First-principles data

DFT (PBEsol) predicts that WMoN2 [P-3m1] (+2.4% biaxial strain in the (0001) plane) has a density of states within about 0.2 eV of the Fermi energy of 0.440 states/eV per atom, an average Fermi velocity of 7.151 10⁵ m/s, an energy relative to the unstrained structure of 24.27 meV per atom and an average of the two in-plane principal stresses (tension taken as positive) of 15.94 GPa.
DFT (r2SCAN) predicts that tetragonal AlHf2TaO8 [No. 82] (remark: doubtful) has a harmonic average of the effective mass of holes over crystal directions of 2.009 mₑ.
GW (G0W0@PBE) gives Mo2S3Se [P3m1] a calculated energy band gap of 1.13 eV. Measurements on Mo2S3Se (alloy, P63/mmc) find an optical gap of 1.79 eV (1 layer, photoluminescence).
DFT (PBE) gives monoclinic ordered Sn0.5Si0.5O2 [No. 9] a B0 of 21 GPa.
DFT (LDA) predicts that trigonal ordered Al0.5Ga0.5Sb [No. 156] (remark: doubtful: the gap is so narrow that the bands may be inverted) has a me* of 0.04 mₑ.
DFT (PBE) predicts that Zr3VN [Cmcm] has a formation energy per atom of -0.64 eV per atom.
AM05 predicts that cubic Cs2YAgF6 [No. 225] (+3% biaxial strain in the (110) plane) (remark: doubtful) has a harmonic average of the effective mass of holes over crystal directions of 2.333 mₑ.
PET-OMAD-S (machine-learned potential) predicts that orthorhombic GeSb2Se2Te2 [No. 44] has a formation energy per atom of -0.08 eV per atom.
r2SCAN+rVV10 gives trigonal BiAlO3 [No. 156] an average volume per atom of 13.1 A^3/atom.
SevenNet-l3i5 (machine-learned potential) predicts that rhombohedral ordered K0.5Li0.5BiO3 [No. 155] has an average volume per atom of 14.2 A^3/atom.
RPBE gives orthorhombic Ta2W3 [No. 69] (+1% uniaxial strain along [100]) a density of states within about 0.2 eV of the Fermi energy of 0.580 states/eV per atom.
PET-OMat-S+D3(BJ) (machine-learned potential) gives β-tridymite silica [No. 194] (+2.4% biaxial strain in the (0001) plane) an energy relative to the unstrained structure of 16.80 meV per atom and an average of the two in-plane principal stresses (tension taken as positive) of 6.419 GPa.
DFT (r2SCAN) gives SrRuO3 [I4/mcm] (-2% biaxial strain in the (001) plane) a length of lattice vector a of 5.414 Å, a unit cell dimension c of 8.126 Å, a density of 6.601 g/cm³, a mean nearest-neighbour distance of 2.086 Å, a minimum first-shell distance around Sr of 2.536 Å and a maximum distance from Sr to its first-shell neighbors of 3.076 Å. When unstrained SrRuO3 (orthorhombic, Pnma) is measured, the density is 6.484 g/cm³.
TPSS gives rhombohedral Sc2CO [No. 166] (remark: doubtful: it includes the strain energy of another functional's geometry) a formation energy per atom of -2.04 eV per atom.
HSE06@PBE gives hexagonal Be2YN2Cl [No. 187] (-1.6% biaxial strain in the (0001) plane) a calculated energy band gap of 2.04 eV.
DFT (PBEsol) predicts that monoclinic ordered InAs0.25P0.75 [No. 8] (Cm order with 46% unlike pairs) has a calculated energy band gap of 0.16 eV.
DFT (LDA) predicts that Mg2SSe [R-3m] (+2.4% biaxial strain in the (11-20) plane) has an average volume per atom of 18.9 A^3/atom.
DFT (LDA) predicts that Fe [Im-3m] (started as bcc) has an average volume per atom of 10.4 A^3/atom. In experiments on it, the volume is 11.64 Å³/atom (10 K, diffraction).
PW91 predicts that monoclinic HfNb3N4 [No. 8] has a density of states within about 0.4 eV of the Fermi energy of 0.319 states/eV per atom.
DFT (LDA) predicts that rock-salt vanadium carbide (-0.8% biaxial strain in the (001) plane) has a calculated energy band gap of 0.00 eV. Experiment gives unstrained VC (NaCl type, Fm-3m) a band gap of 0 eV (a metal, no gap).
PBE+rVV10L gives trigonal GaGe2SbTe5 [No. 156] (+1.5% biaxial strain in the (0001) plane) (remark: doubtful) a density of states within about 0.2 eV of the Fermi energy of 0.266 states/eV per atom.
hybrid DFT (HSE06) gives Ge4Si3 [R3m] (-3.6% biaxial strain in the (0001) plane) a calculated smallest valence-to-conduction band gap at the same k-point of 1.787 eV.
vdW-DF gives monoclinic ordered Mg0.75Cd0.125Zn0.125O [No. 12] (+2.25% uniaxial strain along [100]) a me* of 0.33 mₑ.
vdW-DF2 gives LiCu2F5 [Cmcm] (+2.4% uniaxial strain along [001]) a density of states within about 0.4 eV of the Fermi energy of 0.682 states/eV per atom and a maximum spin magnetic moment on a single atom of 0.001 μ_B.
DFT (PBE) gives hexagonal scandium nitride [No. 194] (remark: doubtful: the gap is so narrow that the bands may be crossed or inverted) a calculated smallest valence-to-conduction band gap at the same k-point of 0.027 eV. As measured, ScN (rock-salt, Fm-3m) has a smallest direct gap of 2.1 eV.
DFT (PBE) predicts that monoclinic MgCuO2 [No. 8] has a density of 4.138 g/cm³, a mean nearest-neighbour distance of 1.965 Å, a length of lattice vector a of 10.42 Å, a unit-cell parameter b of 6.533 Å, a unit cell dimension c of 7.679 Å and an angle β between the conventional lattice vectors a and c of 132.6 °.
PET-OMAD-S+D3(BJ) (machine-learned potential) predicts that hexagonal ordered W0.5Mo0.5STe [No. 187] (+1% uniaxial strain along [0001]) has an average volume per atom of 19.5 A^3/atom.
PET-OMAD-S (machine-learned potential) predicts that AuCu3-type LaPb3 (+2% biaxial strain in the (001) plane) has an average volume per atom of 29.6 A^3/atom. Measurements on unstrained LaPb3 (Pm-3m) find a volume of 30.16 Å³/atom (diffraction).
DFT (PBEsol) gives rutile SnO2 [P42/mnm] (-1% uniaxial strain along [001]) an energy relative to the unstrained structure of 1.204 meV per atom and a tension-positive uniaxial stress of -3.068 GPa.
DFT (LDA) gives Ge4N4OS [Cm] a calculated energy band gap of 2.67 eV.
AM05 gives monoclinic PtPdGeSi [No. 11] (remark: doubtful: it includes the strain energy of another functional's geometry) a formation energy per atom of -0.60 eV per atom.
DFT (r2SCAN) predicts that ScBaPI2 [P-6m2] (at 6 GPa) has a harmonic average of the effective mass of holes over crystal directions of 0.248 mₑ.